Computed values

According to HSE06 hybrid DFT, LuBiAl2O6 (space group P4/mmm, #123) has a theoretical min. direct gap of 4.500 eV.

According to PET-OMat-S (machine-learned potential), Ti4Mn3Ru (space group Pmmm) has a cell volume per atom of 13.7 Å^3/atom.

According to r2SCAN meta-GGA, Cs2ZrClBr5 (space group I4mm) has an E_f of -2.10 eV per atom.

According to DFT (PBEsol), NbMnFe (space group Imma) (+2% uniaxial strain along [100], other dimensions held) has a DOS near EF (about ±0.2 eV) of 1.336 states/eV per atom, an E(ε) − E(0) of 6.287 meV atom⁻¹ and a σ_uniaxial (tensile > 0) of 8.081 GPa.

According to HISS, Y2Se3 (space group P-3m1, #164) ([1-100], [0001] shear strain component = +2.25%) has a theoretical min. direct gap of 2.624 eV, a directional harmonic mean hole mass ⟨1/mh*⟩⁻¹ of 0.301 m_0 and a median ħω of optical transitions of 5.617 eV.

At the PET-OMat-S (machine-learned potential) level, Y2CoIn8 (space group P4/mmm) (on the lattice of Sc2CoIn8) shows a bulk modulus B0 of 76 GPa.

At the r2SCAN meta-GGA level, PdCu4In (space group F-43m, #216) shows a cell volume per atom of 13.5 Å^3/atom.

At the DFT (PBEsol) level, GdPd2P2 (space group I4/mmm, #139) shows a cell volume per atom of 16.2 Å^3/atom.

At the DFT-LDA level, B2 TiRu shows a cell volume per atom of 13.9 Å^3/atom. In experiments on it, the volume is 14.42 Å³/atom (diffraction).

At the HSE06 hybrid DFT level, IrZn7 (space group Fm-3m) shows a theoretical band gap of 0.00 eV.

According to r2SCAN meta-GGA, RbErS2 (space group R-3m, #166) has a total magnetic moment per atom of 0.75 Bohr magnetons per atom.

At the r2SCAN meta-GGA level, RbIrF6 (space group R-3m, #166) (in the unit cell of KIrF6) shows a total magnetic moment per atom of 0.25 Bohr magnetons per atom.

According to rev-vdW-DF2, CuC2N3 (space group Cmcm, #63) (+1% uniaxial deformation along [001]) has an E(ε) − E(0) of 0.251 meV atom⁻¹ and a σ_uniaxial (tensile > 0) of 0.803 GPa.

At the RPA@r²SCAN level, LiLa2AgO2Se2 (space group P-4m2, #115) shows an E_f of -2.39 eV per atom.

According to r2SCAN meta-GGA, PdTe5 (space group C2/m, #12) (ε_biax = -1% in the (001) plane) has a maximum distance from Te to its first-shell neighbors of 3.649 Å and an ε⊥ (normal to the (001) plane) of 0.838 %.

According to r2SCAN meta-GGA, Fe2Pt4SeS3 (space group Cm, #8) has a DOS near EF (about ±0.2 eV) of 0.513 states/eV per atom.

According to LAK, TiRuO3 (space group R3c, #161) (remark: doubtful: it includes the strain energy of another functional's geometry) has an E_f of -2.36 eV per atom.

At the HSE06 hybrid DFT level, CdSb2 (space group I4122, #98) (remark: doubtful: it includes the strain energy of another functional's geometry) shows an E_f of -0.06 eV per atom.

At the HSE06 hybrid DFT level, Cd5Be3S7Te (space group Cm) (-2% uniaxial strain along [010]) shows a cell volume per atom of 21.5 Å^3/atom.

According to EAM (force field), PtAg (space group R-3m, #166) ((0001)-plane biaxial strain: +1%, cell clamped out of plane) has an E(ε) − E(0) of 3.837 meV atom⁻¹ and a direction-averaged in-plane stress σip (positive for tension) of 3.756 GPa.

At the r2SCAN meta-GGA level, CrPt2In (space group P4/mmm, #123) (ε_biax = -1.2% in the (001) plane) shows an a of 4.074 Å, a length of lattice vector c of 3.878 Å, a density ρ of 14.37 g/cm³, a mean nearest-neighbor separation of 2.812 Å, a shortest Cr–neighbor distance in the first coordination shell of 2.812 Å and a maximum distance from Cr to its first-shell neighbors of 2.881 Å.

According to rev-vdW-DF2, Pb3CdSe4 (space group Amm2) has a cell volume per atom of 27.6 Å^3/atom.

According to r2SCAN meta-GGA, Ir7Ni2 (space group P-31m, #162) has a DOS near EF (about ±0.2 eV) of 1.168 states/eV per atom.

At the r²SCAN+SOC level, InGaAl5Sb7 (space group R3m, #160) shows a directional harmonic mean hole mass ⟨1/mh*⟩⁻¹ of 0.173 m_0.